First-principles data

GFN1-xTB (tight binding) predicts that tetragonal Ga<sub>4</sub>NPAs<sub>2</sub> in P-4m2, #115 has a volume of 20.4 Å³ per atom.
vdW-DF3-opt1 predicts that orthorhombic In<sub>2</sub>SSe<sub>2</sub> in Imm2, #44 (remark: doubtful: it includes the strain energy of another functional's geometry) has an energy of formation of -0.52 eV per atom.
hybrid DFT (HSE06) gives tetragonal Rb<sub>2</sub>TeCl<sub>4</sub>I<sub>2</sub> in I4/m, #87 (using the Cs<sub>2</sub>TeCl<sub>4</sub>I<sub>2</sub> cell parameters) a computed band gap of 2.61 eV.
r²SCAN+D3(BJ) gives BaPtWO6 in P312 a hole mass (harmonic mean over directions) of 1.395 m_e.
GW (G0W0 from HSE06) gives tetragonal NaAgCdGeSe<sub>4</sub> in I-4, #82 (uniaxial strain ∥ [100]: +1%, transverse dimensions constant) a computed band gap of 2.20 eV.
rVV10 predicts that trigonal Bi<sub>3</sub>SbTe<sub>4</sub>I<sub>4</sub> in P3m1, #156 has an elastic constant C33 of 32.05 GPa, an elastic constant C44 of 12.77 GPa, a highest zone-centre vibration of the computed cell of 151.3 cm⁻¹, an energy of mixing from BiTeI and SbTeI in the P3m1 structure of -0.418 meV/atom and a Poisson's ratio (Hill average) of 0.278.
TM gives cubic ScHfPtPd in F-43m, #216 a computed band gap of 0.00 eV.
hybrid DFT (HSE06) predicts that orthorhombic Sc<sub>2</sub>Se<sub>2</sub>Te in Immm, #71 ((100) plane strained biaxially by +1.5%, remaining dimensions unchanged) has a computed band gap of 1.52 eV.
DFT (r2SCAN) predicts that orthorhombic Ba<sub>2</sub>MgAs<sub>2</sub> in Cmc2<sub>1</sub>, #36 has a mean electron mass of 0.43 electron masses.
OFR2 gives tetragonal GaAl<sub>3</sub>N<sub>4</sub> in P-4m2, #115 ((001) plane strained biaxially by -2.4%) a volume of 10.5 Å³ per atom.
DFT (PBEsol) gives Ni2Ga2Pb in P-3m1 an elastic constant C33 of 232.4 GPa, an elastic constant C44 of 38.74 GPa, a Poisson's ratio (Hill average) of 0.378, a longitudinal speed of sound in a polycrystal of 3.918 km/s, a transverse speed of sound in a polycrystal of 1.736 km/s and an elastic Debye temperature of 231.6 K.
DFT (r2SCAN) gives Cd2Zn2SeS3 in C2 a mean electron mass of 0.16 electron masses.
PET-OMat-S (machine-learned potential) gives tetragonal Pt<sub>5</sub>SiP in P4/mmm, #123 an energy of formation of -0.34 eV per atom.
hybrid DFT (HSE06) gives tetragonal Ba<sub>2</sub>V<sub>2</sub>Se<sub>2</sub>OF<sub>2</sub> in I4/mmm, #139 (uniaxial strain ε = +0.75% along [100]) (remark: not the ground state) a net moment of 0.67 μB per atom.
DFT (r2SCAN) predicts that monoclinic Sc<sub>3</sub>Bi<sub>2</sub>Te in C2/m, #12 has a density of 7.079 g/cm³, a mean distance to the nearest neighbour of 2.975 Å and a mean distance from Bi to its 6 nearest neighbours of 2.979 Å.
DFT (PBEsol) gives BeOsGe in I4mm a mean electron mass of 0.47 electron masses.
DFT-LDA gives Ga4AlAs2N3 in P1 a volume of 14.6 Å³ per atom.
SOGGA predicts that rutile GeO<sub>2</sub> (shear strain of +5.4% between the [001] and [100] directions) has a static permittivity of 14.2. When unstrained GeO2 (P42/mnm) is measured, the static permittivity is 14.5 (single crystal, in the basal plane, infrared reflectance).
DFT (PBEsol) predicts that trigonal BaPbBO<sub>3</sub>Br in P3, #143 ((0001) plane strained biaxially by -1.2%) (remark: without LO-TO splitting) has a top optical phonon of 1217 cm⁻¹.
DFT (r2SCAN) gives stannite Cu2ZnSiTe4 in I-42m (+1.2% biaxial strain in the (100) plane) a lowest optical phonon at the zone centre (negative if imaginary) of 57.73 cm⁻¹.
DFT-LDA gives rhombohedral ZnPbAs<sub>2</sub> in R3m, #160 a density of states within about 0.2 eV of the Fermi level of 0.148 states/eV per atom.
DFT-LDA gives CrIr4Ru2Ti in No. 123 (remark: doubtful: it includes the strain energy of another functional's geometry) an energy of formation of -0.35 eV per atom.
PBEsol+SOC gives tetragonal Ti<sub>3</sub>Nb<sub>2</sub>Pd in P4/mmm, #123 (remark: doubtful: it includes the strain energy of another functional's geometry) an energy of formation of -0.20 eV per atom.
hybrid DFT (HSE06) gives rhombohedral LuGaSe<sub>2</sub> in R-3m, #166 a computed band gap of 1.18 eV.
r²SCAN+D3(BJ) gives 3R-NbSe<sub>2</sub> in R3m, #160 ((0001) plane strained biaxially by -0.5%) a density of states within about 0.2 eV of the Fermi level of 0.898 states/eV per atom, a mean Fermi velocity of 2.394 10⁵ m/s, an energy relative to the unstrained cell of 0.626 meV/atom and a mean in-plane stress, positive in tension of -1.028 GPa.
r²SCAN+D3(BJ) gives cubic Ba<sub>3</sub>GeO<sub>5</sub> in P-43m, #215 (remark: doubtful) a hole mass (harmonic mean over directions) of 1.080 m_e.
HISS predicts that tetragonal Pd<sub>4</sub>Ag<sub>3</sub> in I4/mmm, #139 has a volume of 16.0 Å³ per atom.
DFT (r2SCAN) gives orthorhombic TaTi<sub>3</sub>Mo<sub>4</sub> in Pmmm, #47 a density of 9.217 g/cm³, a mean distance to the nearest neighbour of 2.716 Å, a lattice constant a of 3.175 Å, a lattice constant b of 4.516 Å, a lattice constant c of 8.902 Å and a mean distance from the Ti site to its 8 nearest neighbours of 2.742 Å.
r²SCAN+D4 gives tetragonal SrAcGaO<sub>4</sub> in I4mm, #107 (remark: doubtful: it includes the strain energy of another functional's geometry) an energy of formation of -3.04 eV per atom.
PET-OMAD-S (machine-learned potential) gives BeZn3S4 in I-42m an elastic constant C44 of 53.59 GPa, a Poisson's ratio (Hill average) of 0.286, a longitudinal speed of sound in a polycrystal of 5.846 km/s, a transverse speed of sound in a polycrystal of 3.201 km/s and an elastic Debye temperature of 407.0 K.
DFT (PBEsol) gives monoclinic SbB<sub>3</sub>O<sub>6</sub> in C2, #5 (remark: without LO-TO splitting) a top optical phonon of 1461 cm⁻¹.
PET-OMAD-S (machine-learned potential) predicts that orthorhombic SrS<sub>3</sub> in Aea2, #41 has a volume of 24.0 Å³ per atom.